tetragonal Be2SnGeAs4 (I-4) was studied in r2SCAN, where its shear modulus equals 51 GPa and its Young's modulus equals 125 GPa.
monoclinic intermetallic LiAu3Ga (P2_1/m) (without spin polarization) was studied in r2SCAN, where its formation energy equals -0.34 eV per atom.
tetragonal silver mercury gallium sulfide AgHg2GaS4 (I-42m) was studied in an optimally tuned hybrid with spin-orbit coupling, where its theoretical band gap equals 1.33 eV.
tetragonal intermetallic V3Mn2Ru(103) (P4/mmm) was studied in r2SCAN, where its work function equals 4.55 eV.
defect chalcopyrite CdAl2Te4 was studied in r2SCAN+rVV10, where its bulk modulus equals 33 GPa.
Within r2SCAN+rVV10, tetragonal magnesium mercury cadmium sulfide MgHgCd2S4 (I-42m) is found to have a volume of 24.5 Å³ per atom.
Within r2SCAN, hexagonal titanium germanide TiGe2(11-21) (P6_222) is found to have a work function of 4.20 eV.
Within r2SCAN+U+rVV10 fit to orders, Monte Carlo, calcite-type FeBO3 (R-3c) (transition: Néel) is found to have a Néel temperature by the fit to orders of 311 K. Experimentally, it has a Néel temperature of 348 K.
monoclinic cesium magnesium telluride Cs2Mg2Te3(001) (C2/m) was studied in the study of adsorption in HSE06 (starting from r2SCAN+rVV10's structures), where its adsorption energy of CO by HSE06 equals -0.09 eV.
orthorhombic calcium tin oxide Ca2SnO4 (Pbam) was studied in r2SCAN+rVV10, where its density equals 4.84 g/cm³, its energy above competing phases equals -24 meV/atom and its cohesive energy equals 5.56 eV/atom.
MnBe2Si (R3m) was studied in PBEsol, where its density equals 4.15 g/cm³, its energy above competing phases equals 258 meV/atom and its states at Fermi level equals 0.26 per eV per atom.
Within r2SCAN, against HSE06's band edges, H_i in tetragonal copper gallium aluminum sulfide Cu2GaAlS4 (I-4) is found to have a defect's donor level, below the conduction-band bottom of 1.30 eV, a defect's deepest level, from the nearer band edge of 1.30 eV, a defect's acceptor level, above the valence-band top of 1.31 eV and a formation energy of interstitial H⁺ at the valence-band top of 0.89 eV.
tetragonal calcium aluminum oxide Ca3Al2O6 (I4/mmm) was studied in HSE06, where its theoretical least direct gap equals 4.40 eV.
rhombohedral Ag3SbTe3 (R-3) was studied in r2SCAN+rVV10, where its density equals 7.24 g/cm³, its energy above competing phases equals 36 meV/atom and its cohesive energy equals 2.89 eV/atom.
Within r2SCAN+rVV10, orthorhombic Sr5GeSb2 (Pnma) is found to have a theoretical least direct gap of 0.73 eV and a theoretical band gap with spin-orbit coupling of 0.69 eV.
orthorhombic ordered CdSe0.25S0.75 (Pmn2_1) was studied in a fit to the RPA's screening (on r2SCAN's bands), where its inverse range of the screening equals 1.21 Å⁻¹.
Within r2SCAN, hexagonal sodium scandium sulfide NaSc3S4 (P6_3/mmc) is found to have a bulk modulus of 74 GPa.
cubic Cs3Co(NO2)6 (Fm-3) was studied in r2SCAN+rVV10, where its volume equals 15.3 Å³ per atom.
Within QSGW with the vertex, orthorhombic Be2PN3 (Cmc2_1) is found to have a band gap by QSGW with the vertex of 7.76 eV and a least direct gap by QSGW with the vertex of 7.90 eV.
trigonal magnesium tin germanide Mg6Sn2Ge (P-3m1) was studied in r2SCAN, where its bulk modulus equals 49 GPa.
Within r2SCAN, tetragonal intermetallic TaVW(102) (I4mm) is found to have a surface energy of 3.01 J/m².
α-LiAlO2 (R-3m) was studied in r2SCAN, where its volume equals 8.0 Å³ per atom. In experiments on LiAlO2 (P41212), the volume is 10.43 Å³/atom (345 K, diffraction).
V_Ni× in MgAgAs-type PrNiBi was studied in r2SCAN (remark: 4f moments left out), where its change of the net moment by a vacancy equals 0.00 μB.
Within r2SCAN+rVV10, Ba2CuO2I (P21/m) is found to have a formation energy of -2.16 eV per atom.